DFT results

YGe2SbTe5 (#156), P3m1 order with 30% unlike pairs / SevenNet-0 (machine-learned potential) (remark: doubtful: it includes the strain energy of another functional's geometry) / E_f -0.47 eV atom⁻¹
PdSb2 (#205) / PET-OMAD-S (machine-learned potential) / E_f -0.37 eV atom⁻¹
HfCo4Cd8 (#139) / DFT-PBE / E_f 0.22 eV atom⁻¹
Ga3P2Sb (#10) / DFT (r2SCAN) / E_f 0.07 eV atom⁻¹
KBi2 (Fd-3m) / TPSS / E_f -0.31 eV atom⁻¹
Al3P2As (#9) / r²SCAN+rVV10 (remark: doubtful: it includes the strain energy of another functional's geometry) / E_f -0.69 eV atom⁻¹
Ta3Al5 (#47) / DFT-PBEsol / E_f -0.22 eV atom⁻¹
Ga2NP (#156) / DFT-PBE / E_f -0.18 eV atom⁻¹
2H ε-GaSe / PBE+D3(BJ) / E_f -0.56 eV atom⁻¹; vs measured: formation enthalpy -159 kJ/mol (298 K)
B4N3As (#25) / PBE+D3(BJ) / E_f -0.21 eV atom⁻¹
GaB2N3 (#12) / SevenNet-l3i5 (machine-learned potential) (remark: doubtful: it includes the strain energy of another functional's geometry) / E_f -0.71 eV atom⁻¹
In2GaAlSe6 (Cm) / rSCAN (remark: doubtful: it includes the strain energy of another functional's geometry) / E_f -0.74 eV atom⁻¹
Mg3ZnO4 (#8) / DFT-PBE / E_f -2.36 eV atom⁻¹
TaNb2Co8Ni (#25) / DFT-PBE / E_f -0.21 eV atom⁻¹
Ca3CuVO6 (#15) / PBE+U / E_f -2.70 eV atom⁻¹
TiVO4 (I-4m2), started as Imm2 / DFT-PBEsol (remark: doubtful: it includes the strain energy of another functional's geometry) / E_f -2.76 eV atom⁻¹